Simulation summary

Q: What does r2SCAN give for the (11-20) surface of ordered TiPtGe₀.₅Si₀.₅ (R3m, rhombohedral) (8.3-Å-thick slab)?
A: The mean distance to the closest neighbouring atom is 2.480 Å, the slab thickness between the outermost nuclei is 6.456 Å and the shortest nearest-neighbor distance is 2.397 Å.

Task: estimate the PBE result for ordered Ge₂.₅Si₀.₅N₄ (Pm, monoclinic).
Answer: theoretical largest spacing between adjacent energy levels near the Fermi level 2.548 eV and theoretical occupied-unoccupied gap 2.548 eV

Q: What does AM05 give for the (001) surface of GaAlS3 (C2/m) (6.8 Å film)?
A: The electron affinity (EA) is 4.27 eV.

Q: What does PBEsol give for CsKAgInCl₆ (F-43m, cubic)?
A: The Δn (ne − no) is 0.000.

Q: What does PBE give for the (010) surface of PtNiSi₂ (Pmc2₁, orthorhombic) (11.7-Å-thick slab)?
A: The WF is 4.70 eV.

Task: estimate the PBE result for ordered TiNiGe₀.₅Si₀.₅ (Pmn2₁, orthorhombic).
Answer: near-Fermi-level density of states (DOS, window half-width ≈ 0.4 eV) 0.504 states/eV per atom

Q: What does HSE06@PBE give for the (100) surface of Ga2AlP3 (I-4m2) (3.9 Å film)?
A: The theoretical lowest direct bandgap is 2.913 eV.

Task: estimate the PBEsol result for the Cᵢ⁰ defect in CaMg₁₄Mn (Amm2, orthorhombic) (supercell of 32 atoms).
Answer: near-Fermi-level density of states (DOS, window half-width ≈ 0.4 eV) 0.504 states/eV per atom, spin polarization near EF -11.95 % and maximum local spin moment 3.721 μ_B

Task: estimate the vdW-DF-C09 result for the (100) surface of Rh2O3(II)-type diindium trioxide (15.9-Å-thick slab).
Answer: theoretical lowest direct bandgap 0.957 eV
As measured, bulk In2O3 (cubic, Ia-3) has a band gap of 2.8 eV (direct).

Task: estimate the MACE-MPA-0 (machine-learned potential) result for the Te_S defect in orthorhombic germanium(II) sulfide (Pnma, orthorhombic) (1 of 16 replaced) (remark: doubtful: it includes the strain energy of another functional's geometry).
Answer: energy of substitution 0.63 eV

Task: estimate the PBE+D3(BJ) result for ordered In₀.₅Ga₀.₅Se (Cm, monoclinic).
Answer: directional harmonic mean hole mass ⟨1/mh*⟩⁻¹ 0.154 mₑ

Q: What does LDA give for NaNO₂ (sodium nitrite) (Imm2, orthorhombic)?
A: The atomic volume is 12.2 A^3/atom.
In the lab, it shows a volume of 13.00 Å³/atom (30 K, diffraction).

Task: estimate the PBE result for the (100) surface of ordered GaAs₀.₂Sb₀.₈ (Imm2, orthorhombic) (6.5-Å-thick slab).
Answer: theoretical lowest direct bandgap 0.396 eV
Measurements on bulk GaAs0.2Sb0.8 (alloy, F-43m) find a band gap of 0.68 eV (polycrystal, 300 K, optical).

Q: What does LDA give for the Si_As defect (site 3 of 3) in ordered Ga₀.₅Al₀.₅As₀.₇₅P₀.₂₅ (Pm, monoclinic) (8.33% Si-doped)?
A: The theoretical largest spacing between adjacent energy levels near the Fermi level is 0.668 eV and the theoretical occupied-unoccupied gap is 0.000 eV.

Q: What does HSE06@PBE give for wurtzite aluminum monophosphide (P6₃mc, hexagonal)?
A: The theoretical Eg is 2.68 eV.
As measured, AlP (zincblende, F-43m) has a band gap of 2.45 eV (298 K, indirect).

Task: estimate the PBEsol result for the (010) surface of M'-YTaO4 (P2/c) (5.4 Å film).
Answer: VBM depth below vacuum 7.69 eV